| crystal | symmetry | method | remark | B/G | longitudinal speed of sound [km s⁻¹] | shear sound velocity [km s⁻¹] | vm [km s⁻¹] | Debye temperature (ΘD) [K] | minimal lattice thermal conductivity (k_min) [W/(m·K)] | experiment |
|---|---|---|---|---|---|---|---|---|---|---|
| C2H10N2O12S4Zn3 | C2/c | r2SCAN+rVV10 | - | 2.08 | 4.03 | 2.18 | 2.43 | 331 | 0.98 | - |
| Pr2Zn5Sn | Cmcm | r²SCAN | metallic, and in good metals electrons carry most of the heat | 1.57 | 4.39 | 2.58 | 2.86 | 309 | 0.70 | - |
| ordered SrTe0.5Se0.25S0.25 | P2/m | r2SCAN+rVV10 | - | 1.54 | 4.18 | 2.46 | 2.73 | 254 | 0.49 | - |
| K2Ca2(CO3)3 | R3 | r²SCAN | - | 2.55 | 5.34 | 2.71 | 3.04 | 383 | 1.1 | - |
| CaYIn4O8 | R3m | r²SCAN | metallic, and in good metals electrons carry most of the heat | 3.24 | 5.67 | 2.65 | 2.98 | 363 | 1.0 | - |
| scheelite-type barium molybdate | I4_1/a | r²SCAN | - | 2.47 | 4.46 | 2.29 | 2.56 | 298 | 0.77 | Debye temperature 295 K (calorimetric, relaxation calorimetry at very low temperatures) |
| BaCo2O4 | Pmmn | r2SCAN+U | - | 2.63 | 6.05 | 3.04 | 3.41 | 439 | 1.3 | - |
| A15 V3Pd | Pm-3n | r²SCAN | metallic, and in good metals electrons carry most of the heat | 2.01 | 6.27 | 3.43 | 3.83 | 475 | 1.3 | - |
| TiCo6Ga | P4/mmm | r²SCAN | metallic, and in good metals electrons carry most of the heat | 2.56 | 5.76 | 2.92 | 3.27 | 431 | 1.3 | - |
| NiPd4 | I4/mmm | r²SCAN | metallic, and in good metals electrons carry most of the heat | 2.79 | 4.93 | 2.43 | 2.73 | 336 | 0.93 | - |
| SrMgPdGa | R3m | r²SCAN | metallic, and in good metals electrons carry most of the heat | 2.27 | 3.89 | 2.05 | 2.29 | 234 | 0.52 | - |
| Y5Zn2Te2 | Cmce | r2SCAN+rVV10 | metallic, and in good metals electrons carry most of the heat | 1.86 | 4.30 | 2.41 | 2.68 | 268 | 0.57 | - |